DFT (r2SCAN) gives MgNi₄O₅ (I4/m) an E_f of -1.54 eV/atom.
As measured, BiCd2VO6 (Cmc21) has a band gap of 2.78 eV (powder, 295 K, diffuse reflectance). hybrid DFT (HSE06) gives BiCd₂VO₆ (Cmc2₁) a calculated direct band gap of 3.56 eV.
r2SCAN, of the electrons alone, at long wavelengths predicts that Li₂BiInS₄ (C2/c) has an optical refractive index of 2.976 and a refractive index anisotropy (Δn) of 0.346.
As measured, YTaO4 (P2/c) has a highest zone-centre phonon of 818 cm⁻¹ (M' (modified monoclinic), powder, Raman-active modes only, Raman spectroscopy). hybrid DFT (HSE06) predicts that M'-yttrium tantalate (P2/c) (remark: without LO-TO splitting) has an ω_max(Γ) of 827 cm^-1.
DFT (r2SCAN) gives K₂ZnSnSe₄ (I-4) a calculated band-gap energy of 1.88 eV.
DFT-PBEsol gives SrCdBiH (P-3m1) a full-QHA αV/3 at 300 K (PBEsol) of 23.7 10⁻⁶/K and a fraction of the positive thermal expansion canceled by negative-Grüneisen modes at 300 K (PBEsol) of 0.0 %.
HSE06, on the structure from r2SCAN gives CaPa₂N₄ (Pnma) a high-frequency dielectric constant (HSE06) of 7.43.
DFT (r2SCAN) gives Na₃MoO₃F₃ (R3) a calculated direct band gap of 4.61 eV.